Calculated properties

Q: What does HSEsol give for Pb4SnSe5 [I4/mmm] (under biaxial strain of +0.8% in the (001) plane)?
A: The calculated minimum direct band gap is 0.322 eV.

Task: estimate the PBE0 result for BiAlO3 [R-3c].
Answer: calculated minimum direct band gap 4.278 eV

Task: estimate the PBE+D3(BJ) result for cubic CsO4Cl.
Answer: calculated minimum direct band gap 5.470 eV

Q: What does GW (G₀W₀@PBE) give for CuAu-ordered GaP0.5As0.5 (+2% biaxial strain parallel to (100), zero out-of-plane strain)?
A: The calculated minimum direct band gap is 1.102 eV.
Experiment gives GaP0.5As0.5 (alloy, F-43m) a smallest direct gap of 2.04 eV (polycrystal, 1e+17 carriers per cm³, 300 K, electroreflectance).

Task: estimate the GFN1-xTB (tight binding) result for WS2 [P63/mmc] (+4.5% biaxial strain in the (0001) plane, other dimensions held).
Answer: calculated minimum direct band gap 1.515 eV
Experiment gives unstrained WS2 (P63/mmc) a smallest direct gap of 2.0 eV (300 K, A exciton transition energy, exciton binding not added).

Q: What does PBE0@PBE give for ordered AlP0.5As0.5 [R3m] (under biaxial strain of +0.5% in the (0001) plane)?
A: The calculated minimum direct band gap is 3.619 eV.

Task: estimate the HSE06@PBE result for a two-dimensional crystal of MoS2 (molybdenum disulfide) (biaxial strain ε∥ = -0.8%).
Answer: calculated minimum direct band gap 2.449 eV

Q: What does HSE06@PBE give for stishovite (silica) (uniaxial [100] strain of +1.5%)?
A: The calculated minimum direct band gap is 7.447 eV.
When unstrained SiO2 (P42/mnm) is measured, the optical gap is 8.75 eV (single crystal, 290 K, optical absorption threshold).